Computed values

Task: estimate the PET-OMat-S (machine-learned potential) result for Ti2Nb3Ni5 [P4/mmm, tetragonal].
Answer: formation energy -0.22 eV/atom

Q: What does r2SCAN meta-GGA give for URhGa [P-62m, hexagonal]?
A: The DOS near EF (about ±0.2 eV) is 0.937 states/eV per atom, the spin polarization near the Fermi level is 43.25 % and the largest single-site spin moment (m_max) is 2.008 Bohr magnetons.

Task: estimate the r²SCAN+D3(BJ) result for C14H10N4Se4 [P-1, triclinic] (at 1 GPa).
Answer: DOS near EF (about ±0.4 eV) 0.120 states/eV per atom

Q: What does DFT-LDA give for Rb2HgSnSe4 [I-42m, tetragonal]?
A: The direction-averaged hole mass mh (harmonic mean) is 0.565 mₑ, the isotropic shear modulus μ (Hill approximation) is 14.85 GPa, the VRH Young's modulus is 37.59 GPa, the c11 is 46.12 GPa and the c12 is 14.75 GPa.

Task: estimate the DFT (PBEsol) result for Ni3AgCuGa3 [Pmm2, orthorhombic] (-0.75% biaxial strain in the (100) plane).
Answer: volume per atom 12.8 Å^3/atom

Task: estimate the HSE03 result for LaRuPtSi2 [P4/nmm, tetragonal].
Answer: DOS near EF (about ±0.2 eV) 0.345 states/eV per atom

Q: What does SevenNet-0 (machine-learned potential) give for FePt2Ag [P4/mmm, tetragonal]?
A: The c44 is 57.71 GPa, the Poisson's ratio νH in the Hill approximation is 0.335, the polycrystalline P-wave velocity is 3.783 km s⁻¹, the transverse sound velocity vt of the polycrystalline aggregate is 1.884 km s⁻¹ and the Debye temperature from elastic wave velocities is 254.9 K.

Q: What does HSE06 hybrid DFT give for Ba2SrWO6 [C2/m, monoclinic]?
A: The calculated bandgap energy is 4.31 eV.

Task: estimate the HSE06 hybrid DFT result for Rb2PbS2 [Ibam, orthorhombic].
Answer: density 3.988 g/cm³, average nearest-neighbour interatomic distance 3.032 Å, length of lattice vector a 7.887 Å, lattice parameter b 13.10 Å, cell parameter along the c axis 7.127 Å and S-site bond length averaged over the 2 nearest neighbours 2.858 Å

Q: What does DFT (PBEsol) give for Ga2Sn4BiAs [Aem2, orthorhombic]?
A: The formation energy is 0.04 eV/atom.

Task: estimate the MACE-MPA-0 (machine-learned potential) result for Fe2Rh5Pd [I4/mmm, tetragonal].
Answer: formation energy -0.03 eV/atom

Task: estimate the SCAN result for Cu4Ge2Se3S3 [Pmm2, orthorhombic] (Pmm2 order with 56% unlike pairs).
Answer: DOS near EF (about ±0.4 eV) 0.162 states/eV per atom

Q: What does DFT (PBEsol) give for IrSbTe [P213, cubic] (-1% biaxial strain in the (111) plane)?
A: The me* is 0.55 mₑ.

Task: estimate the HSE06+D3(BJ) result for C10H4N4S4 [P21/c, monoclinic] (remark: doubtful).
Answer: direction-averaged hole mass mh (harmonic mean) 1.083 mₑ

Q: What does DFT (PBEsol) give for Tl2MnSnTe4 [I-42m] (-2% biaxial strain in the (001) plane)?
A: The total magnetic moment per atom is 0.00 μB per atom.

Task: estimate the DFT-LDA result for GeSi4C4Sn [Cm, monoclinic] (remark: doubtful: it includes the strain energy of another functional's geometry).
Answer: formation energy 0.22 eV/atom

Task: estimate the r2SCAN meta-GGA result for SrTa2O6 [P4/mmm, tetragonal] (-1% biaxial strain in the (001) plane).
Answer: median optical transition energy 7.405 eV, E_strained − E_unstrained 4.279 meV atom⁻¹ and ⟨σ∥⟩ (tension positive) -4.762 GPa

Task: estimate the DFT (PBEsol) result for NbRh2 [Fd-3m, cubic].
Answer: bulk modulus K 262 GPa

Q: What does HISS give for Ba2MnS3 [Pnma, orthorhombic] (remark: not the ground state)?
A: The largest single-site spin moment (m_max) is 4.287 Bohr magnetons.
In the lab, it shows an ordered moment of 3.38 μB (orthorhombic Pnma, single crystal, for Mn, 4 K, single-crystal neutron diffraction).

Task: estimate the DFT-LDA result for Au3Bi3Te5Se [Cm, monoclinic] (on the lattice of In3Bi3Te5Se).
Answer: calculated bandgap energy 0.45 eV

Q: What does HSE06 hybrid DFT give for Cu5Ge [R32, rhombohedral]?
A: The formation energy is -0.03 eV/atom.

Task: estimate the HSE06 hybrid DFT result for LiMgPtSb [F-43m, cubic].
Answer: calculated bandgap energy 0.00 eV

Q: What does DFT (PBEsol) give for Co3Ni3GeSi5 [Pmm2]?
A: The volume per atom is 11.3 Å^3/atom.

Task: estimate the optPBE-vdW result for Sn2TiS6 [P-31m, trigonal].
Answer: volume per atom 23.2 Å^3/atom